Calculated properties

Formula  Space group  Case  expt.  Functional  Remark  Calculated band gap [eV]
MoIr2  Cmcm  -  -  r²SCAN  -  0.0
Cu3In2  P-3m1  (0001) slab, 21.5 Å thick layer  -  vdW-DF3-opt1  -  0.0
Mn4OsGe  Cmmm  -  -  GGA-PBEsol  doubtful: it relaxed to a cell whose proportions differ from the given one's by over 8%  0.0
Ti2Ag  I4/mmm  (101) slab, 5.6 Å thick layer  -  HSE  -  0.0
ordered Hf0.5Zr0.5Zn2  Immm  (100) slab, 4.3 Å thick layer  -  DFT-LDA  -  0.0
Pt6Cu5Al  Cmmm  (010) surface, 11.7 Å film  -  r2SCAN+SOC  -  0.0
AgTlO2  R-3m  -  -  HSE  doubtful  0.3
TiSe2 (titanium diselenide)  Fd-3m  (001) slab, 5.0 Å thick layer  bulk TiSe2 (1T, normal (undistorted) phase, P-3m1): band gap = 0.08 eV (single crystal, ARPES)  HISS  -  1.5
Au2In  -  (101)-oriented slab, about 9 Å thick, with tin in place of the outermost indium  -  HSE12  -  0.0
Rh5Zn  P4/mmm  -  -  HSE12s  -  0.0
Mg2ZnO3  Cmc2_1  (100) slab, 4.9 Å thick layer  -  HSE  -  3.8
AlIrCo4  F-43m  -  -  PBEsol+DMFT  -  0.0
IrRhCo2  I-4m2  (100) slab, 3.6 Å thick layer  -  HSEsol  -  0.0
Ti3V  Cmcm  (110) slab, 10.8 Å thick layer  -  DFT-LDA  -  0.0
Ca2LaBiO6  R-3  -  -  PBEsol+D3(BJ)  -  2.4
Sc3Ru2NiSn3  -  (10-10) film, about 13 Å thick (on the ordered crystal's own axes), with Lu for the outermost Sc  -  HISS+SOC  -  0.0
Fe6PdNi5  Cmmm  (010) slab, 10.6 Å thick layer  -  HSE12s  -  0.0
La6Ag5Al  Cmmm  (100) slab, 7.9 Å thick layer  -  optPBE-vdW  -  0.0
ErSeO3Cl  Pnma  (010) slab, 6.9 Å thick layer  -  HSEsol  doubtful  5.2
CaPdNiP2  I-4m2  (100) slab, 6.0 Å thick layer  -  r²SCAN  -  0.0
Li2ZnSiS4  I-4  (100) slab, 11.1 Å thick layer  bulk Li2ZnSiS4 (orthorhombic): band gap = 3.9 eV  HSE  -  4.0
ZrWGe  Pnma  (100) slab, 14.0 Å thick layer  -  HSE  -  0.0
SrCaSCl2  P2/m  -  -  HSE06+D3(BJ)  -  4.7
Cu2BiSbS2F4  Amm2  -  -  rSCAN  -  2.1
Fe3Ni  R-3m  (0001) slab, 4.8 Å thick layer  -  r²SCAN  -  0.0
RbCaCl3 (rubidium calcium chloride)  I4/mcm  (100) slab, 3.7 Å thick layer  -  HSE  -  5.7
Cd5S2Te3  Imm2  -  -  DFT-LDA  doubtful: the gap is so narrow that the bands may be crossed or inverted  0.1
AgCd2AlSe4  I-42m  (100) slab, 15.0 Å thick layer  -  GGA-PBEsol  -  0.9
ZrFePd4  F-43m  -  -  GGA-PBEsol  -  0.0
LaZrTe3  C2/m  (100) surface, 12.6 Å film  -  HSE  -  0.0
PbO2 (lead dioxide)  Pnma  (100) slab, 12.2 Å thick layer  bulk PbO2 (β, P42/mnm): optical gap = 1.7 eV  HSE  -  0.7
Ti3MoCu2  P4/mmm  (110) slab, 6.7 Å thick layer  -  r2SCAN+SOC  -  0.0